{"formula": "rhombohedral germanium monotelluride", "case": "P = 2 GPa", "expt.": "GeTe (rhombohedral, R3m) at ambient pressure: a = 4.17, c = 10.66 Å, density 6.19 g/cm³", "xc": "DFT (r2SCAN)", "lattice constant a [Å]": 4.148, "lattice constant c [Å]": 10.64, "density [g/cm³]": 6.292, "mean distance to the nearest neighbour [Å]": 2.802, "shortest distance from Te to its first shell of neighbours [Å]": 2.802, "longest distance from Te to its first shell of neighbours [Å]": 3.180}
{"formula": "InAl2N3", "sg": "P3m1", "xc": "DFT-PBEsol", "lattice constant a [Å]": 3.229, "lattice constant c [Å]": 8.017, "density [g/cm³]": 4.835, "mean distance to the nearest neighbour [Å]": 1.922}
{"formula": "B2 cesium bromide", "case": "P = 8 GPa", "expt.": "CsBr (cubic CsCl type, Pm-3m) at ambient pressure: a = 4.29 Å (quoted experimental value); CsBr (cubic, Pm-3m) at ambient pressure: density 4.44 g/cm³", "xc": "DFT-PBEsol", "lattice constant a [Å]": 3.899, "density [g/cm³]": 5.962, "mean distance to the nearest neighbour [Å]": 3.377, "shortest distance from Br to its first shell of neighbours [Å]": 3.377, "longest distance from Br to its first shell of neighbours [Å]": 3.377, "change in volume [%]": -22.61}
{"formula": "bcc molybdenum", "case": "+3% [111] uniaxial strain", "expt.": "unstrained Mo (bcc, Im-3m): a = 3.147 Å (powder, 298 K, filings annealed 1000 C for 3 h), density 10.22 g/cm³ (293 K)", "xc": "DFT-PBEsol", "lattice constant a [Å]": 3.140, "density [g/cm³]": 10.30, "mean distance to the nearest neighbour [Å]": 2.695, "shortest distance from Mo to its first shell of neighbours [Å]": 2.695, "longest distance from Mo to its first shell of neighbours [Å]": 2.791, "mean transverse strain [%]": -0.998}
{"formula": "fluorite-type lutetium dihydride", "expt.": "a = 5.033 Å (fluorite type), density 9.22 g/cm³ (fluorite)", "xc": "DFT-PBEsol", "lattice constant a [Å]": 4.958, "density [g/cm³]": 9.645, "mean distance to the nearest neighbour [Å]": 2.147, "shortest distance from H to its first shell of neighbours [Å]": 2.147, "longest distance from H to its first shell of neighbours [Å]": 2.147}
{"formula": "NaCl-type lithium iodide", "case": "P = 2 GPa", "expt.": "LiI (cubic, Fm-3m) at ambient pressure: density 4.08 g/cm³; LiI (α, NaCl type, Fm-3m) at ambient pressure: a = 6.026 Å (298 K)", "xc": "DFT (r2SCAN)", "lattice constant a [Å]": 5.847, "density [g/cm³]": 4.448, "mean distance to the nearest neighbour [Å]": 2.923, "shortest distance from Li to its first shell of neighbours [Å]": 2.923, "longest distance from Li to its first shell of neighbours [Å]": 2.923, "change in volume [%]": -7.241}
{"formula": "rock-salt strontium sulphide", "sg": "Fm-3m, No. 225", "expt.": "a = 6.02 Å (cubic), density 3.643 g/cm³", "xc": "DFT-PBEsol", "lattice constant a [Å]": 5.968, "density [g/cm³]": 3.739, "mean distance to the nearest neighbour [Å]": 2.984, "mean distance from S to its 6 nearest neighbours [Å]": 2.984}
{"formula": "wurtzite aluminum nitride", "sg": "P63mc, No. 186", "case": "biaxial ε∥ = +0.5%, (0001) plane", "expt.": "unstrained AlN (wurtzite, P63mc): a = 3.112, c = 4.982 Å, density 3.26 g/cm³ (300 K)", "xc": "DFT-PBEsol", "lattice constant a [Å]": 3.130, "lattice constant c [Å]": 4.974, "density [g/cm³]": 3.225, "mean distance to the nearest neighbour [Å]": 1.898, "shortest distance from N to its first shell of neighbours [Å]": 1.898, "longest distance from N to its first shell of neighbours [Å]": 1.906}
{"formula": "CaAu5", "sg": "F-43m", "expt.": "a = 7.747 Å (C15b)", "xc": "DFT (r2SCAN)", "lattice constant a [Å]": 7.794, "density [g/cm³]": 14.38, "mean distance to the nearest neighbour [Å]": 2.910}
{"formula": "CaMg2Bi2", "sg": "P-3m1", "expt.": "a = 4.73, c = 7.68 Å (Al2CaSi2 type, X-ray diffraction), density 5.8 g/cm³ (Al2CaSi2 type, direct density measurement)", "xc": "DFT-PBEsol", "lattice constant a [Å]": 4.732, "lattice constant c [Å]": 7.601, "density [g/cm³]": 5.706, "mean distance to the nearest neighbour [Å]": 2.987}
{"formula": "GaBAs2", "sg": "P-4m2, No. 115", "xc": "DFT-PBEsol", "lattice constant a [Å]": 3.655, "lattice constant c [Å]": 5.383, "density [g/cm³]": 5.318, "mean distance to the nearest neighbour [Å]": 2.214, "shortest distance from B to its first shell of neighbours [Å]": 2.151, "longest distance from B to its first shell of neighbours [Å]": 2.151}
{"formula": "Ga2AlP2Sb", "sg": "P3m1", "xc": "DFT-PBEsol", "lattice constant a [Å]": 4.011, "lattice constant c [Å]": 9.845, "density [g/cm³]": 4.239, "mean distance to the nearest neighbour [Å]": 2.403}
{"formula": "A15 trimolybdenum silicide", "sg": "Pm-3n, No. 223", "expt.": "a = 4.89 Å, density 8.97 g/cm³ (A15, from lattice constants, X-ray)", "xc": "DFT-PBEsol", "lattice constant a [Å]": 4.863, "density [g/cm³]": 9.121, "mean distance to the nearest neighbour [Å]": 2.503}
{"formula": "hexagonal rhenium diboride", "case": "+1% [0001] uniaxial strain", "expt.": "unstrained ReB2 (hexagonal, P63/mmc): a = 2.9, c = 7.478 Å (powder), density 12.68 g/cm³ (theoretical density from lattice)", "xc": "DFT-PBEsol", "lattice constant a [Å]": 2.887, "lattice constant c [Å]": 7.524, "density [g/cm³]": 12.71, "mean distance to the nearest neighbour [Å]": 1.958, "shortest distance from B to its first shell of neighbours [Å]": 1.817, "longest distance from B to its first shell of neighbours [Å]": 1.817}
{"formula": "GaBAsSb", "sg": "R3m, No. 160", "case": "biaxial ε∥ = +0.8%, (0001) plane", "xc": "DFT (r2SCAN)", "lattice constant a [Å]": 3.887, "lattice constant c [Å]": 19.07, "density [g/cm³]": 5.533, "mean distance to the nearest neighbour [Å]": 2.236, "shortest distance from As to its first shell of neighbours [Å]": 2.083, "longest distance from As to its first shell of neighbours [Å]": 2.083}
{"formula": "ScInGaN3", "sg": "P3m1, No. 156", "xc": "DFT-PBEsol", "lattice constant a [Å]": 3.167, "lattice constant c [Å]": 7.641, "density [g/cm³]": 6.791, "mean distance to the nearest neighbour [Å]": 2.206}
{"formula": "InGaAlN3", "sg": "P3m1, No. 156", "case": "biaxial ε∥ = -1.6%, (0001) plane", "xc": "DFT-PBEsol", "lattice constant a [Å]": 3.207, "lattice constant c [Å]": 8.125, "density [g/cm³]": 5.818, "mean distance to the nearest neighbour [Å]": 1.933, "shortest distance from In to its first shell of neighbours [Å]": 2.070, "longest distance from In to its first shell of neighbours [Å]": 2.166}
{"formula": "hcp zinc", "expt.": "a = 2.66 Å (hex), density 7.13 g/cm³ (distorted hcp)", "xc": "DFT-PBEsol", "lattice constant a [Å]": 2.584, "lattice constant c [Å]": 4.973, "density [g/cm³]": 7.551, "mean distance to the nearest neighbour [Å]": 2.584, "shortest distance from Zn to its first shell of neighbours [Å]": 2.584, "longest distance from Zn to its first shell of neighbours [Å]": 2.900}
{"formula": "Ta2RuCu", "sg": "I4/mmm, No. 139", "xc": "DFT-PBEsol", "lattice constant a [Å]": 3.975, "lattice constant c [Å]": 7.574, "density [g/cm³]": 14.61, "mean distance to the nearest neighbour [Å]": 2.745}
{"formula": "AlB2-type zirconium diboride", "expt.": "a = 3.169, c = 3.532 Å (C32), density 6.09 g/cm³ (X-ray density)", "xc": "DFT-PBEsol", "lattice constant a [Å]": 3.154, "lattice constant c [Å]": 3.508, "density [g/cm³]": 6.199, "mean distance to the nearest neighbour [Å]": 2.057, "shortest distance from B to its first shell of neighbours [Å]": 1.821, "longest distance from B to its first shell of neighbours [Å]": 1.821}
{"formula": "diamond cubic silicon", "sg": "Fd-3m, No. 227", "case": "P = 3 GPa", "expt.": "Si (Fd-3m) at ambient pressure: a = 5.435 Å; Si (cubic, Fd-3m) at ambient pressure: density 2300 kg/m³", "xc": "DFT-PBEsol", "lattice constant a [Å]": 5.381, "density [g/cm³]": 2.394, "mean distance to the nearest neighbour [Å]": 2.330, "shortest distance from Si to its first shell of neighbours [Å]": 2.330, "longest distance from Si to its first shell of neighbours [Å]": 2.330, "change in volume [%]": -2.954}
{"formula": "rock-salt lanthanum phosphide", "expt.": "a = 6.035 Å (B1), density 5.22 g/cm³", "xc": "DFT-PBEsol", "lattice constant a [Å]": 5.976, "density [g/cm³]": 5.288, "mean distance to the nearest neighbour [Å]": 2.988, "mean distance from P to its 6 nearest neighbours [Å]": 2.988}
{"formula": "GaBPSb", "sg": "P3m1", "xc": "DFT-PBEsol", "lattice constant a [Å]": 3.742, "lattice constant c [Å]": 6.268, "density [g/cm³]": 5.097, "mean distance to the nearest neighbour [Å]": 2.148}
{"formula": "Ca2Bi", "sg": "I4/mmm", "expt.": "a = 4.72, c = 16.54 Å (diffraction)", "xc": "DFT-PBEsol", "lattice constant a [Å]": 4.786, "lattice constant c [Å]": 16.83, "density [g/cm³]": 4.983, "mean distance to the nearest neighbour [Å]": 3.230}
{"formula": "cubic barium tin oxide", "sg": "Pm-3m, No. 221", "case": "P = 20 GPa", "expt.": "BaSnO3 (cubic, Pm-3m) at ambient pressure: a = 4.117 Å; BaSnO3 (perovskite type, Pm-3m) at ambient pressure: density 7.232 g/cm³ (X-ray cell volume)", "xc": "DFT-PBEsol", "lattice constant a [Å]": 3.990, "density [g/cm³]": 7.951, "mean distance to the nearest neighbour [Å]": 2.160, "shortest distance from O to its first shell of neighbours [Å]": 1.995, "longest distance from O to its first shell of neighbours [Å]": 1.995, "change in volume [%]": -9.722}
{"formula": "mercuric telluride", "sg": "F-43m, No. 216", "case": "P = 2 GPa", "expt.": "HgTe (F-43m) at ambient pressure: density 8.081 g/cm³ (single crystal, 290 K); HgTe (coloradoite, cubic, F-43m) at ambient pressure: a = 6.46 Å", "xc": "DFT (r2SCAN)", "lattice constant a [Å]": 6.481, "density [g/cm³]": 8.008, "mean distance to the nearest neighbour [Å]": 2.806, "shortest distance from Te to its first shell of neighbours [Å]": 2.806, "longest distance from Te to its first shell of neighbours [Å]": 2.806, "change in volume [%]": -4.359}
{"formula": "3C-silicon carbide", "expt.": "a = 4.358 Å (β), density 3.2 g/cm³ (3C, 300 K)", "xc": "DFT-PBEsol", "lattice constant a [Å]": 4.356, "density [g/cm³]": 3.222, "mean distance to the nearest neighbour [Å]": 1.886, "shortest distance from Si to another atom [Å]": 1.886}
{"formula": "otavite (cadmium carbonate)", "sg": "R-3c, No. 167", "case": "+1.5% [0001] uniaxial strain", "expt.": "unstrained CdCO3 (calcite type (otavite), R-3c): a = 4.92, c = 16.298 Å (299 K, X-ray diffraction); unstrained CdCO3 (otavite, R-3c): density 5 g/cm³", "xc": "DFT-PBEsol", "lattice constant a [Å]": 4.931, "lattice constant c [Å]": 16.46, "density [g/cm³]": 4.955, "mean distance to the nearest neighbour [Å]": 1.493, "shortest distance from Cd to its first shell of neighbours [Å]": 2.299, "longest distance from Cd to its first shell of neighbours [Å]": 2.299}
{"formula": "cristobalite-type boron arsenate", "sg": "I-4, No. 82", "expt.": "a = 4.458, c = 6.796 Å, density 3.64 g/cm³ (tetragonal, 298 K)", "xc": "DFT (r2SCAN)", "lattice constant a [Å]": 4.496, "lattice constant c [Å]": 6.824, "density [g/cm³]": 3.606, "mean distance to the nearest neighbour [Å]": 1.508, "shortest distance from B to its first shell of neighbours [Å]": 1.471, "longest distance from B to its first shell of neighbours [Å]": 1.471}
{"formula": "γ-titanium aluminide", "sg": "P4/mmm, No. 123", "case": "P = 8 GPa", "expt.": "TiAl (tetragonal P4/mmm): a = 2.826, c = 4.074 Å (phase in multiphase Dy-doped Ti-Al alloy, XRD Rietveld refinement); TiAl (γ, L1_0, P4/mmm) at ambient pressure: density 3.837 g/cm³", "xc": "DFT-PBEsol", "lattice constant a [Å]": 2.743, "lattice constant c [Å]": 3.951, "density [g/cm³]": 4.180, "mean distance to the nearest neighbour [Å]": 2.743, "shortest distance from Al to its first shell of neighbours [Å]": 2.743, "longest distance from Al to its first shell of neighbours [Å]": 2.769}
{"formula": "Al3PAs2", "sg": "I-4m2, No. 119", "xc": "DFT-PBEsol", "lattice constant a [Å]": 3.970, "lattice constant c [Å]": 16.80, "density [g/cm³]": 3.282, "mean distance to the nearest neighbour [Å]": 2.420}
{"formula": "fluorite CdF2", "sg": "Fm-3m", "case": "at 9 GPa", "expt.": "CdF2 (Fm-3m) at ambient pressure: density 6.382 g/cm³ (293 K, given as specific gravity); CdF2 (cubic, Fm-3m) at ambient pressure: a = 5.388 Å", "xc": "DFT-PBEsol", "lattice constant a [Å]": 5.273, "density [g/cm³]": 6.813, "mean distance to the nearest neighbour [Å]": 2.283, "shortest distance from Cd to its first shell of neighbours [Å]": 2.283, "longest distance from Cd to its first shell of neighbours [Å]": 2.283, "change in volume [%]": -6.673}